Computed values

GGA-PBE gives rutile TiO2 [P42/mnm] (+1.5% biaxial strain in the (001) plane) a lattice constant a of 4.716 Å, a lattice constant c of 2.942 Å, a density of 4.053 g/cm³, a mean distance to the nearest neighbour of 1.959 Å, a shortest distance from O to its first shell of neighbours of 1.959 Å and a longest distance from O to its first shell of neighbours of 2.041 Å. In experiments on unstrained TiO2 (rutile, P42/mnm), a = 4.593 Å and the density is 4.26 g/cm³ (specific gravity).
GW (G0W0 from PBE) predicts that Al2SeS [P-6m2] (-1.5% biaxial strain in the (0001) plane) has a theoretical band gap of 2.19 eV.
SevenNet-l3i5 (machine-learned potential) predicts that Mg<sub>2</sub>GeZnO<sub>4</sub> [P4mm, no. 99] (remark: without LO-TO splitting) has a top optical phonon of 546 cm⁻¹.
PET-OMat-S (machine-learned potential) gives the Co-Cu-Al compound CoCu<sub>2</sub>Al<sub>2</sub> [R3m, no. 160] a bulk modulus of 120 GPa.
MACE-MPA-0 (machine-learned potential) gives the cobalt palladium silicide CoPd<sub>2</sub>Si<sub>6</sub> [P-3m1, no. 164] (remark: doubtful: it relaxed to a cell whose proportions differ from the given one's by over 8%) a volume of 15.1 Å³ per atom.
GGA-PBE gives the strontium zirconium tin oxide Sr<sub>2</sub>ZrSnO<sub>6</sub> [C2/m, no. 12] ((001) biaxial strain, ε = +0.75%) (remark: doubtful) a hole mass (harmonic mean over directions) of 2.165 m_e.
PET-OMat-S (machine-learned potential) gives the manganese iron arsenide MnFeAs [P4/nmm, no. 129] an energy of formation of -0.17 eV per atom.
PBE+D3(BJ) predicts that AgCuAs2S2 [Pmn21] has a density of states within about 0.4 eV of the Fermi level of 0.090 states/eV per atom.
PET-OMAD-S (machine-learned potential) gives Zn<sub>6</sub>PAs<sub>3</sub> [R-3m, no. 166] a lowest optical phonon at the zone centre (negative if imaginary) of -68.73 cm⁻¹.
HSE06+SOC predicts that the calcium cadmium oxide CaCdO<sub>2</sub> [P4/mmm, no. 123] has a theoretical smallest direct gap of 2.853 eV. In the lab, Cd0.5Ca0.5O (alloy, Fm-3m) shows an optical gap of 2.83 eV.
GGA-PBE predicts that the lead zirconium titanium oxide Pb<sub>2</sub>ZrTiO<sub>6</sub> [P4/mmm, no. 123] has a hole mass (harmonic mean over directions) of 0.457 m_e.
PET-MAD-S 1.6 (machine-learned potential) predicts that Zn2SSe [R-3m] has a volume of 17.4 Å³ per atom.
r2SCAN meta-GGA predicts that the lithium barium tantalum oxide Li<sub>2</sub>BaTa<sub>2</sub>O<sub>7</sub> [I4/mmm, no. 139] (uniaxial strain ε = +0.75% along [110]) has a volume of 12.1 Å³ per atom.
PET-OMat-S (machine-learned potential) predicts that the Fe-Ni compound Fe<sub>2</sub>Ni [P-3m1, no. 164] ((0001) biaxial strain, ε = +1%) has an energy relative to the unstrained cell of 2.217 meV/atom and a mean in-plane stress, positive in tension of 3.026 GPa.
rev-vdW-DF2 gives the sodium titanium vanadium oxide NaTiV<sub>2</sub>O<sub>6</sub> [Cm, no. 8] (remark: doubtful: it includes the strain energy of another functional's geometry) an energy of formation of -2.60 eV per atom.
GGA-PBE predicts that Y<sub>2</sub>O<sub>2</sub>Te [I4/mmm, no. 139] has a static permittivity of 27.9.
PET-MAD-S 1.6 (machine-learned potential) gives TlScF4 [P4/mmm] (remark: doubtful: the cell is unstable against strain in DFT) an elastic constant C11 of 163.5 GPa, an elastic constant C12 of 10.46 GPa, an elastic constant C13 of 12.22 GPa, an elastic constant C33 of 79.31 GPa and an elastic constant C44 of -20.01 GPa.
SevenNet-l3i5 (machine-learned potential) predicts that Ba2PCl [R-3m] has a volume of 35.8 Å³ per atom. Measurements on it find a volume of 35.15 Å³/atom (diffraction).
GGA-PBEsol predicts that SnGeS4 [P-421m] (remark: without LO-TO splitting) has a top optical phonon of 370 cm⁻¹.
PET-OMat-S (machine-learned potential) gives the vanadium tantalum niobium nitride VTaNb<sub>2</sub>N<sub>4</sub> [P-6m2, no. 187] (P-6m2 ordering, 18% unlike pairs) a volume of 10.5 Å³ per atom.
SevenNet-0 (machine-learned potential) predicts that the strontium cobalt zirconium oxide SrCo<sub>2</sub>ZrO<sub>6</sub> [P4/mmm, no. 123] has a volume of 10.7 Å³ per atom.
r2SCAN meta-GGA gives rocksalt CsF [Fm-3m, no. 225] (at 1 gigapascals) a hole mass (harmonic mean over directions) of 1.832 m_e.
CHGNet 0.3.0 (machine-learned potential) predicts that the Au-Cu-In-Sn compound Au<sub>2</sub>CuInSn [P3m1, no. 156] ((11-20) biaxial strain, ε = -3%) has a volume of 21.2 Å³ per atom.
DFT-LDA gives trigonal Te a shear modulus (Hill average) of 24.59 GPa, a Young's modulus (Hill average) of 61.08 GPa and a Poisson's ratio (Hill average) of 0.242. When Te (P3221) is measured, the shear modulus is 16 GPa (trigonal), the Young's modulus is 43 GPa (trigonal) and the Poisson's ratio is 0.33 (hexagonal).